DFT results

We ran GGA-PBEsol on Co3Ru7 (C2/m) (on the lattice of Co3Ni7) and found that its average nearest-neighbor distance is 2.426 Å and its ⟨d⟩ from the Ru site to its 12 NNs is 2.451 Å.
We ran MACE-MPA-0 (machine-learned potential) on In4GaSb4As (I-4m2) and found that its GH is 19.43 GPa, its aggregate Young's modulus Y (VRH) is 50.90 GPa, its elastic constant C11 is 76.78 GPa, its elastic constant C12 is 20.23 GPa, its elastic constant C13 is 37.02 GPa and its elastic constant C33 is 59.60 GPa.
When Zr4Ti2TaBi (Amm2) is calculated with SOGGA11, the computed bandgap energy is 0.00 eV.
When Nb2TaVSi4Sb4 (I4mm, #107) is calculated with MGGAC, the DOS near EF (about ±0.4 eV) is 0.214 states/eV per atom.
When Cr2AsTe6 (P-31m, #162) is calculated with GGA-PBEsol, the heat of formation is -0.09 eV atom⁻¹.
When Ti7Ga2O6 (C2/m) is calculated with r²SCAN, the average volume per atom is 11.8 Å³/atom.
We ran CHGNet 0.3.0 (machine-learned potential) on InGaSb2 (R3m) and found that its average volume per atom is 33.1 Å³/atom.
When lead zinc tungstate (I4/m, #87) is calculated with GGA-PBEsol (remark: doubtful), the hole conductivity effective mass (directional harmonic mean) is 0.591 m₀.
We ran SOGGA11 on Ni4In3 (I4/mmm, #139) and found that its average volume per atom is 16.7 Å³/atom.
When K2CaPbI6 (Fm-3m) (on the lattice of K2CaPbBr6) is calculated with GGA-PBEsol, the effective mass of electrons is 0.34 m₀.
We ran vdW-DF on MgHg3Te4 (Amm2) and found that its heat of formation is -0.36 eV atom⁻¹.
When Ti2NbMoCo4Al4 (Cm, #8) is calculated with vdW-DF2, the heat of formation is -0.35 eV atom⁻¹.
When BaSr2O3 (C2/c) is calculated with r²SCAN, the average volume per atom is 18.5 Å³/atom.
We ran MACE-MPA-0 (machine-learned potential) on HgB2GeO6 (R-3, #148) and found that its heat of formation is -1.88 eV atom⁻¹.
We ran GGA-PBEsol on Cd6TeS5 (P31m, #157) and found that its heat of formation is -0.57 eV atom⁻¹.
When HfSi3C4 (Amm2, #38) is calculated with GGA-PBEsol, the effective mass of electrons is 0.44 m₀.
We ran GGA-PBEsol on NbVRu3Ge2 (R3m, #160) and found that its heat of formation is -0.41 eV atom⁻¹.
We ran PBEsol+DMFT on HfTiMn2Cu8Ga4 (I4/mmm) and found that its computed bandgap energy is 0.00 eV.
When CaMoO4 (P4/nbm) is calculated with MS-PBEl, the median ħω of optical transitions is 7.529 eV.
Measurements on CuFeO2 (delafossite, rhombohedral, R-3m) find a saturation moment per atom of 1.25 μB (powder, in a saturating field, 8 K, pulsed-field magnetization). When copper(I) ferrite (P6_3/mmc, #194) (udud magnetic order) is calculated with MN15-L, the net spin moment is 0.00 Bohr magnetons per atom.
We ran r²SCAN on VAu (P4/mmm, #123) (remark: doubtful) and found that its lattice parameter along the a axis is 2.778 Å and its average nearest-neighbor distance is 2.778 Å.
We ran GAM on Fe8Li3ZnGe4 (I4/mmm, #139) and found that its DOS near EF (about ±0.4 eV) is 0.873 states/eV per atom, its spin polarisation of the electronic states near the Fermi level is -62.58 % and its largest single-site spin moment (m_max) is 2.775 μ_B.
When ScInAl2N4 (P3m1, #156) (uniaxial strain ε = -2% along [0001]) is calculated with PET-OMat-S (machine-learned potential), the average volume per atom is 12.8 Å³/atom.
We ran GGA-PBEsol on gallium antimonate (P2/c, #13) and found that its heat of formation is -1.71 eV atom⁻¹.